Simulation summary

| Crystal | Space group | System | Functional | Volume [Å³/atom] | measured |
|---|---|---|---|---|---|
| Ni2AlGa | P4/mmm | - | HSE06 | 11.9 | - |
| Y<sub>6</sub>Sb<sub>3</sub>Te<sub>2</sub>Se | C2/m, #12 | - | PBEsol | 27.5 | - |
| Zr<sub>8</sub>AgAuIn<sub>2</sub> | C2/m, #12 | (001)-plane biaxial strain: +3% | PBEsol | 21.4 | - |
| ordered AuBr<sub>1.5</sub>Cl<sub>0.5</sub> | Pm, #6 | at 2 GPa | BEEF-vdW | 28.2 | - |
| Cu<sub>2</sub>Al<sub>2</sub>SO<sub>3</sub> | Cm, #8 | - | SevenNet-0 (machine-learned potential) | 11.4 | - |
| NaLiTiF6 | P312 | - | r2SCAN | 11.4 | - |
| ordered ZnS<sub>0.6</sub>Se<sub>0.4</sub> | R-3m, #166 | - | r2SCAN | 17.2 | - |
| Sc<sub>2</sub>ZrGa | P4/mmm, #123 | - | HSEsol | 20.8 | - |
| TaVN<sub>2</sub> | P321, #150 | - | r²SCAN+SOC | 10.4 | - |
| Hf<sub>2</sub>Mo | Cmcm, #63 | - | PBEsol | 19.1 | - |
| Ga<sub>7</sub>N<sub>3</sub>Sb<sub>4</sub> | R3, #146 | - | PBEsol | 19.3 | - |
| SrAgBi | I4<sub>1</sub>md, #109 | - | r2SCAN | 31.5 | SrAgBi (P63/mmc): volume 29.10 Å³/atom (diffraction) |
| Ga2TeSe | P4mm | - | LDA | 22.2 | - |
| Ga5P4As | R3m | - | AM05 | 20.6 | - |
| SrCuRuGe2 | I-4m2 | - | MACE-MPA-0 (machine-learned potential) | 19.3 | - |
| ordered Sn<sub>0.25</sub>Ge<sub>0.75</sub>S<sub>0.5</sub>Se<sub>0.5</sub> | R3m, #160 | at 1.5 GPa | LDA | 20.7 | - |